{"formula": "TaNbN2", "sg": "Pmma", "case": "1 + 1 superlattice", "xc": "hybrid DFT (HSE06)", "cell volume per atom [Å^3/atom]": 10.5}
{"formula": "MoS2", "sg": "R-3m", "xc": "r2SCAN+D3(BJ)", "cell volume per atom [Å^3/atom]": 17.7, "lab value": "MoS2 (R3m): volume 17.61 Å³/atom (diffraction)"}
{"formula": "Pt6AlGa", "sg": "Fm-3m", "case": "1 + 1 superlattice", "xc": "PET-MAD-S 1.6 (machine-learned potential)", "cell volume per atom [Å^3/atom]": 14.9}
{"formula": "Co2Ni2In2BiSb", "sg": "Pm", "case": "2 + 2 superlattice", "xc": "DFT (r2SCAN)", "cell volume per atom [Å^3/atom]": 17.4}
{"formula": "SrNiCuAu", "sg": "Pm", "case": "(1,1) superlattice", "xc": "DFT (r2SCAN)", "cell volume per atom [Å^3/atom]": 20.9}
{"formula": "Cu2AlInBr8", "sg": "C2", "case": "(1,1) superlattice", "xc": "hybrid DFT (HSE06)", "cell volume per atom [Å^3/atom]": 33.7}
{"formula": "BaAg2ZnGe", "sg": "Imm2", "xc": "r2SCAN+SOC", "cell volume per atom [Å^3/atom]": 23.2}
{"formula": "Hf2Ti2In", "sg": "Pmmn", "case": "(2,2) superlattice", "xc": "DFT (r2SCAN)", "cell volume per atom [Å^3/atom]": 20.1}
{"formula": "Al6BiSbTe4", "sg": "P4/nmm", "case": "(2,2) superlattice", "xc": "DFT (r2SCAN)", "cell volume per atom [Å^3/atom]": 24.8}
{"formula": "Pd5Pt5Ru2", "sg": "Pmmm", "case": "(1,1) superlattice", "xc": "DFT (PBEsol)", "cell volume per atom [Å^3/atom]": 14.5}
{"formula": "Ir2SnPb", "sg": "P-6m2", "xc": "SCAN+rVV10", "cell volume per atom [Å^3/atom]": 19.6}
{"formula": "CsKCAs2", "sg": "C2/m", "case": "(4,4) superlattice", "xc": "DFT (r2SCAN)", "cell volume per atom [Å^3/atom]": 36.5}